Computed values

Crystal  Symmetry  System  expt.  Functional  Remark  Calculated bandgap energy [eV]
SiO₂  C2/c, no. 15  -3% uniaxial strain along [010]  unstrained SiO2 (amorphous, fused silica): band gap = 9.0 eV (298 K)  HSE06  -  7.6
PbSnO₂  -  two-dimensional crystal, +0.5% uniaxial strain in its plane, at right angles to a shortest lattice vector  -  WC  -  2.5
Sc₂AlN₃  I4/mmm, no. 139  -  -  r²SCAN  -  0.7
layered LiTiO2  R-3m  -1.6% uniaxial strain along [1-100]  -  PBEsol  -  0.0
GaAlN₂  P3m1, no. 156  -2% biaxial strain in the (0001) plane  -  r²SCAN  -  3.5
MgGeNP  P3m1, no. 156  -  -  HSE06  -  2.1
Cs2PtI3F3  Fmm2  -  -  PBE0  -  2.0
willemite-II Si3N4  I-43d  -1.5% uniaxial strain along [111]  unstrained Si3N4 (amorphous): band gap = 5.0 eV (stoichiometric)  HSE06@PBE  -  5.4
CaF₂  Fm3̄m, no. 225  +1% biaxial strain in the (001) plane  unstrained CaF2 (Fm-3m): band gap = 12.0 eV (298 K)  GW (G0W0@PBE)  -  10.4
Ti₂Ni  Fd3̄m, no. 227  +1.2% uniaxial strain along [001]  -  PBEsol  -  0.0
SrAl₂HfO₆  Imm2, no. 44  on the lattice of SrAl2TiO6  -  PBE  -  4.0
InSe  -  two-dimensional crystal  -  LDA (VWN)  -  1.6
YAgO₂  P6₃/mmc, no. 194  -  -  HSE06@PBE  -  3.8
NbV₂O₆  P3̄m1, no. 164  -  -  PBE+U  -  0.0
Li₂TaNbO₆  R3, no. 146  +1% biaxial strain in the (11-20) plane  -  HSE06@PBE  -  5.4
GeBi₄Te₇  P3̄m1, no. 164  +2% biaxial strain in the (0001) plane  unstrained GeBi4Te7 (P-3m1): band gap = 0.21 eV (powder, temperature dependence of resistivity in the intrinsic region)  LDA  -  0.2
Sn2SSe3  -  sheet  -  HSE06  doubtful: the cells may differ in a second way, such as a distortion that only some of them made, so their differences needn't come from the stated change  1.5
Li8HfO6  R-3  -  -  PBE  -  5.4
HfSn₃S₈  R3̄m, no. 166  -  -  r²SCAN  -  1.1
WMo₃N₂  Cm, no. 8  -  -  PBE  -  0.0
ScInGe  F4̄3m, no. 216  -  -  PBE  -  0.0
Ag₅AuIn₂  C222, no. 21  +1.6% uniaxial strain along [010], other dimensions held  -  PBE  -  0.0
Mg₄Hf₂SiGeN₈  P1, no. 1  -  -  HSE06@PBE  -  4.0
B1 PbS  -  -  band gap = 0.41 eV (bulk)  GW (G0W0@PBE)  -  0.7